formula & symmetry & case & method & remark & result & observed \\
\hline
B1 SeSr & - & - & PET-OMat-S (machine-learned potential) & - & average volume per atom 31.3 Å3/atom & volume = 30.23 Å³/atom (diffraction) \\
CGe₂Pb₂ & No. 8 & using the Sn₂Ge₂C cell parameters & GGA-PBE & doubtful: the result may have an error that comes from the set-up or the analysis & average distance from the Pb site to the atoms in its nearest-neighbour shell 2.646 Å & - \\
Hf₄N₅Zr & No. 139 & - & DFT-LDA & - & calculated energy gap 0.00 eV & - \\
KLaO₆Ti₂ & No. 123 & -3% biaxial strain parallel to (100) & PET-OMat-S (machine-learned potential) & - & E_strained − E_unstrained 26.55 meV atom⁻¹; average in-plane stress (tensile positive) -12.37 GPa & - \\